With PBEsol, we obtain for BaTi4O9 (space group Pmmn) a formation energy of -3.2 eV/atom. Calculations on θ-CuAl₂ with rVV10 yield a length of lattice vector a of 6.098 Å and a unit cell dimension c of 4.843 Å. Measurements on CuAl2 (I4/mcm) find a = 6.05, c = 4.87 Å (C16, stable form). Calculations on MgCu2-type LuAl₂ with vdW-DF3-opt2 yield a formation energy of -0.5 eV/atom. Calculations on B2 CoAl (space group Pm-3m, #221) with BEEF-vdW yield a rigidity modulus μ of the isotropic aggregate of 119 GPa, an E (polycrystalline average) of 292 GPa, an isotropic Poisson's ratio of 0.226, an elastic constant C11 of 300 GPa, an elastic constant C12 of 117 GPa and an elastic constant C13 of 117 GPa. Experiment gives CoAl (Pm-3m) a Young's modulus of 294 GPa (B2). With G0W0 and the Bethe-Salpeter equation, for the lowest exciton, which may be dark or indirect, we obtain for Sr2SnS3F2 (space group Pnma) (on the r2SCAN structure) a calculated optical band gap of 3.42 eV. Experimentally, Sr2SnS3F2 (orthorhombic) has a band gap of 3.06 eV. With revTPSS, we obtain for perovskite YTiO₃ a magnetic moment of 0.2 μB/atom. As measured, it has a saturation moment per atom of 0.168 μB (orthorhombic GdFeO3-type perovskite, single crystal, 5 K, SQUID magnetometry). With r²SCAN+D4, we obtain for LiSrBO3 (space group P21/c) a formation energy of -2.9 eV/atom. With RPBE, we obtain for K₂Mo₃O₁₀ (space group C2/c, #15) (remark: it relaxed far from the starting structure; of the electrons alone, at long wavelengths) an optical refractive index of 1.69 and a refractive index anisotropy (Δn) of 0.104. With vdW-DF3-opt2, we obtain for AlB2-type MgB₂ a length of lattice vector a of 3.068 Å and a unit cell dimension c of 3.499 Å. Experimentally, it has a = 3.086, c = 3.524 Å (hexagonal AlB2-type, ceramic, X-ray diffraction). With optB86b-vdW, we obtain for LaAl (space group Cmcm, #63) a length of lattice vector a of 9.418 Å, a b-axis length of 7.723 Å and a unit cell dimension c of 5.714 Å. With revPBE+D3, we obtain for Y-211 (BaY₂CuO₅) a calculated minimum direct band gap of 0.90 eV. Calculations on P2Se5 (space group P21/c) with r²SCANh yield a length of lattice vector a of 7.072 Å, a b-axis length of 21.255 Å, a unit cell dimension c of 6.007 Å and a lattice parameter β of 114.28 deg. Calculations on α-BiB₃O₆ with r2SCAN yield a cohesive energy E_coh of 6.09 eV/atom. With revPBE+D3, we obtain for La4FeSb2Se10 (space group Pbcm) (remark: D3 may have made this false) a cell volume per atom of 24 Å³/atom. When it is measured, the volume is 25.19 Å³/atom (293 K, diffraction). Calculations on zinc blende AlP (space group F-43m, #216) with r²SCAN+D4 yield a zone-center TO phonon frequency of 444 cm-1. Experiment gives it a zone-centre TO phonon of 54.6 meV (300 K). With HSE06+D3, we obtain for KZn₄(BO₃)₃ (space group P2/c, #13) a calculated VBM–CBM gap of 4.8 eV. With r²SCANh, we obtain for trirutile MgTa₂O₆ a calculated VBM–CBM gap of 4.3 eV. Measurements on it find a band gap of 4.28 eV (absorption edge in optical transmission). With vdW-DF3-opt2, we obtain for Mn₃Sn (space group P6₃/mmc, #194) a local spin moment on Mn of 2.37 μ_B. In the lab, Mn3Sn (P63/mmc) shows an ordered moment of 3 μB (hexagonal, AB-stacked breathing kagome, for Mn, neutron diffraction). With LC-ωPBE, we obtain for CaAlSiN₃ (space group Cc, #9) (at the r²SCAN equilibrium geometry) a calculated minimum direct band gap of 10.10 eV. As measured, CaAlSiN3 (orthorhombic, Cmc21) has a band gap of 4.91 eV. With HSE06, we obtain for zircon-type YAsO4 (space group I41/amd) a calculated VBM–CBM gap of 6.3 eV. With PBE0, we obtain for Fe₂(SeO₃)₃ (space group P6₃/m, #176) (remark: in its own antiferromagnetic order) a magnetic moment of 0.0 μB/atom. With RPBE, we obtain for YbFe₂O₄ (space group R-3m, #166) a calculated VBM–CBM gap of 0.0 eV. As measured, YbFe2O4 (R-3m) has an optical gap of 0.1 eV (approximate, linear extrapolation of absorption edge, epitaxial film on YSZ, optical absorption). With r²SCAN+U, we obtain for NaMnF3 (space group Pnma) a bulk modulus B of 67 GPa. Calculations on YGG (Y₃Ga₅O₁₂) with rVV10 yield a cell volume per atom of 12 Å³/atom. In experiments on it, the volume is 11.55 Å³/atom (diffraction).